Calculated properties

BaPb3Se4 [I4/mmm]; r2SCAN+rVV10; total magnetic moment per atom 0.0 μ_B/atom
cubic Sc₃Mg₅ intermetallic [Im3̄m]; isotropic Eliashberg theory in PBEsol; superconducting Tc within the isotropic approximation to Eliashberg theory 0.0 K
monoclinic TlPb₂SbS₄ [Cm]; r2SCAN, averaged at 300 K; ⟨mh*⟩ 1.06 m₀
rhombohedral radium niobium oxide (RaNbO₃) [R3̄m]; r2SCAN meta-GGA; enthalpy of formation -2.9 eV/atom
alpha-LiAlO₂ [R3̄m]; r2SCANh; cell volume per atom 8 Å³/atom [measured: LiAlO2 (P41212): volume 10.52 Å³/atom (diffraction)]
Ba2Ca2Sb2Te [P212121], temperature: 300, mass of: Ba, mass: 173.0; Boltzmann equation in r2SCAN+rVV10, with Ba's mass set to 173; wave-like tunneling fraction of the lattice thermal conductivity at 300 K from the Boltzmann transport equation in r2SCAN with the mass of one element altered 28 %; r2SCAN BTE 4ph share of heat-carrying phonon scattering at T = 300 K with mass substitution on one element 13 %; κ-weighted median phonon MFP at 300 K with mass substitution on one element (Boltzmann transport, r2SCAN meta-GGA) 7.8 nm; a-axis lattice thermal conductivity κ_lat at 300 K with mass substitution on one element (r2SCAN, phonon BTE) 0.61 W/mK; r2SCAN lattice thermal conductivity κ_lat in the b direction at 300 K from the Boltzmann transport equation with one element's mass altered 0.59 W/mK; phonon thermal conductivity in the c direction at 300 K from the BTE with r2SCAN force constants and one element assigned a different mass 0.66 W/mK
rhombohedral lead indium fluoride (PbIn₃F₅) [R32]; optB86b-vdW; total magnetic moment per atom 0.0 μ_B/atom
orthorhombic potassium titanium oxide (K₂TiO₃) [Pna2₁]; r2SCAN+rVV10; hydrostatic piezoelectric coefficient dh 2.0 pC/N; lowest principal piezoelectric d coefficient (E ∥ polar axis) -4.9 pC/N; maximum shear-mode piezoelectric charge coefficient 11.9 pC/N; largest squared coupling factor of the thickness-shear mode 4.1 %
tetragonal KMgHF₂ [P4/mmm]; r2SCAN+rVV10; density 2.73 g cm⁻³; E_hull (compound itself excluded from the hull) 17 meV per atom; E_coh 3.90 eV/atom
cubic scandium gallium oxide (Sc₃Ga₅O₁₂) [Ia3̄d]; r2SCAN meta-GGA; electron effective mass m* 0.89 m₀
monoclinic manganese arsenide (MnAs₄) [P2₁/c]; r2SCAN+rVV10; enthalpy of formation -0.1 eV/atom
rhombohedral zirconium vanadium oxide (ZrV₂O₇) [R3̄m]; HSE06 hybrid DFT; cell volume per atom 20 Å³/atom
Ba2TeO5 [P4/mmm]; HSE06 hybrid DFT; total magnetic moment per atom 0.0 μ_B/atom
rhombohedral aluminum protactinium molybdenum oxide (AlPaMoO₇) [R3m]; r2SCAN meta-GGA; cell volume per atom 22 Å³/atom
trigonal K₂Al₂As₂O₇ [P3̄m1]; a learned potential, harmonic, on a structure that the potential relaxed and DFT didn't; frequency of the softest zone-centre optic mode with a machine-learning interatomic potential (negative when imaginary) 56 cm⁻¹; highest Γ-point phonon frequency without LO-TO splitting (machine-learning potential) 1073 cm⁻¹; lowest cell-doubling zone-boundary phonon frequency (MLIP, imaginary modes shown as negative) 34 cm⁻¹; most negative phonon frequency (MLIP, 0 if no imaginary modes) 0 cm⁻¹; phonon ω_max (MLIP) 1100 cm⁻¹; mean phonon frequency ⟨ω⟩ (MLIP) 384 cm⁻¹
rhombohedral mercury rhenium oxide (HgReO₄) [R3̄]; r2SCAN+rVV10; total magnetic moment per atom 0.0 μ_B/atom
hexagonal YPtIn intermetallic [P6̄2m]; r2SCAN meta-GGA; enthalpy of formation -1.1 eV/atom
tetragonal sodium barium cobalt oxide (NaBaCo₂O₄) [I4̄]; r2SCAN+U; maximum on-site magnetic moment 2.79 μB; μ0M 0.10 T
tetragonal LaCu₂Al₂ intermetallic [I4/mmm]; r2SCAN meta-GGA; electrical resistivity at 300 K 19 μΩ-cm
K2AgAsCl6 [I4/m]; HSE06 hybrid DFT; calculated smallest valence-to-conduction band separation at the same k-point 3.42 eV
orthorhombic gold aluminum selenide (AuAlSe₂) [Ibam]; r2SCAN+D4; minimum directional electron effective mass 0.30 m₀; largest principal value of the conduction-band effective mass tensor 0.44 m₀; m*_DOS,e 0.51 m₀; splitting between the lowest and next conduction bands at the conduction band minimum 0.21 eV; minimum CB to CB+1 separation ΔE_min around the CBM 0.08 eV; lowest hole effective mass in any crystal direction 0.16 m₀
Nb12AlGe2Sb [Fm-3]; r2SCAN meta-GGA; cell volume per atom 18 Å³/atom
cubic Be₆CH₄Cl₁₂ [I4̄3m]; r2SCAN+D3; total magnetic moment per atom 0.0 μ_B/atom
TiIr2Zn [Fm-3m], element: Zn; PBEsol, harmonic; lowest zone-centre optic phonon wavenumber calculated with PBEsol (negative when imaginary) 168 cm⁻¹; ω_max(Γ) (PBEsol, no NAC) 249 cm⁻¹; PBEsol frequency of the softest cell-doubling mode (negative values denote imaginary modes) 84 cm⁻¹; GGA-PBEsol frequency of the leading phonon instability (negative, 0 if absent) 0 cm⁻¹; PBEsol highest phonon frequency ω_max 331 cm⁻¹; average phonon wavenumber in GGA-PBEsol 180 cm⁻¹